Calculated properties

Task: estimate the PBE0@PBE result for Hg$_{3}$K$_{2}$Si$_{2}$S$_{8}$ (C2, no. 5).
Answer: calculated electronic band gap 3.2 eV

Q: What does PBEsol give for Zn$_{2}$CdMgSe$_{4}$ (Pm, no. 6)?
A: The volume is 25 Å^3/atom.

Task: estimate the PBEsol result for AlIn$_{2}$Sb$_{3}$ (I$\bar{4}$m2, no. 119) (+1% biaxial strain in the (001) plane).
Answer: elastic strain energy 1.288 meV atom⁻¹ and mean in-plane stress σ$_{∥}$ (positive = tensile) 0.626 GPa

Q: What does GFN1-xTB (tight binding) give for GaAl$_{5}$P$_{6}$ (P31m, no. 157)?
A: The B$_{0}$ is 67 GPa.

Task: estimate the WC result for LiSbS$_{2}$ (I4$_{1}$/amd, no. 141).
Answer: E$_{form}$ -0.7 eV per atom

Task: estimate the LDA result for BaCaW2S6 (P4/mmm) (remark: doubtful).
Answer: DOS near E$_{F}$ (about ±0.2 eV) 0.330 states/eV per atom

Q: What does HSE06@PBE give for t-ZrO$_{2}$ (+2% uniaxial strain along [110])?
A: The calculated E$_{g}$^dir is 6.020 eV.
In experiments on ZrO2 (tetragonal, P42/nmc), the smallest direct gap is 5.87 eV (film, nanostructure, 5 nm layers in Al2O3 nanolaminate, Al2O3 absorption subtracted, optical transmission and reflection).

Task: estimate the PBE result for InSc$_{3}$N$_{4}$ (C2/c, no. 15) (remark: doubtful: it includes the strain energy of another functional's geometry).
Answer: ΔE relative to the C2/m ordered structure (46% unlike pairs) -11.09 meV atom⁻¹

Q: What does PBE give for NbTaLi$_{2}$O$_{6}$ (R3, no. 146) (+0.75% shear strain between [11-20] and [0001])?
A: The hole eff. mass (directional harmonic avg.) is 1.951 m₀, the elastic strain energy is 0.118 meV atom⁻¹ and the stress in shear is 0.482 GPa.

Task: estimate the PET-OMat-S (machine-learned potential) result for NiCo$_{4}$Rh (P3m1, no. 156) (at 4 GPa).
Answer: volume 11 Å^3/atom

Q: What does PBE give for rutile-type CaBr$_{2}$ (P4$_{2}$/mnm, no. 136) (at 2 GPa)?
A: The electron effective mass is 0.77 m₀.

Task: estimate the r2SCAN+rVV10 result for ZrTi2NbO8 (P-1).
Answer: largest local magnetic moment (spin contribution) 0.358 μ_B

Q: What does PET-MAD-S 1.6 (machine-learned potential) give for hexagonal-diamond Ge (P63/mmc) (-1% uniaxial strain along [11-20]) (remark: without LO-TO splitting)?
A: The ω$_{max}$(Γ) is 292 cm-1.
As measured, unstrained Ge (4-layer polytype, P63/mmc) has a highest zone-centre phonon of 299 cm⁻¹ (powder, Raman).

Task: estimate the PBE result for AuInTe2 (R-3m).
Answer: E$_{form}$ -0.2 eV per atom

Q: What does r2SCAN give for lautite (CuAsS) (Pnma, no. 62)?
A: The first-shell S bond distance (max.) is 2.289 angstrom.

Q: What does LDA give for GeBi$_{3}$GaTe$_{7}$ (P3m1, no. 156) (remark: doubtful: it includes the strain energy of another functional's geometry)?
A: The E$_{form}$ is -0.1 eV per atom.

Task: estimate the PBE+D3 result for zinc-blende GaN.
Answer: volume 12 Å^3/atom
When GaN (P63mc) is measured, the volume is 11.52 Å³/atom (diffraction).

Q: What does PET-MAD-S 1.6 (machine-learned potential) give for GaIn$_{2}$AlAs$_{2}$P$_{2}$ (Pmm2, no. 25)?
A: The volume is 24 Å^3/atom.

Task: estimate the LDA result for ZnMg$_{2}$O$_{3}$ (P$\bar{3}$m1, no. 164) (-2.4% biaxial strain in the (0001) plane).
Answer: calculated electronic band gap 3.1 eV

Q: What does r2SCAN give for ZrTi3O8 (P2/m) (-3% biaxial strain in the (010) plane)?
A: The unit cell dimension a is 4.514 angstrom, the unit cell dimension b is 3.111 angstrom, the cell length c is 9.049 angstrom, the D$_{calc}$ is 4.742 g/cc, the nearest-neighbor distance averaged over all atoms is 1.926 angstrom and the shortest bond length from O to its first coordination sphere is 1.899 angstrom.

Task: estimate the SCAN result for YBO3 (Pm-3m).
Answer: electron effective mass 0.47 m₀

Q: What does rev-vdW-DF2 give for bcc Sn (Im$\bar{3}$m, no. 229)?
A: The calculated electronic band gap is 0.0 eV.
When Sn (α) is measured, the band gap is 0.0 eV (0 K, direct).

Q: What does PBE give for SnSc$_{3}$N (Pm$\bar{3}$m, no. 221)?
A: The volume is 18 Å^3/atom.

Task: estimate the PBEsol result for GeSiO4 (P21/c) (-0.75% uniaxial strain along [001]).
Answer: unit cell dimension a 5.108 angstrom, unit cell dimension b 4.335 angstrom, cell length c 5.079 angstrom, D$_{calc}$ 5.308 g/cc, nearest-neighbor distance averaged over all atoms 1.787 angstrom and shortest bond length from Si to its first coordination sphere 1.762 angstrom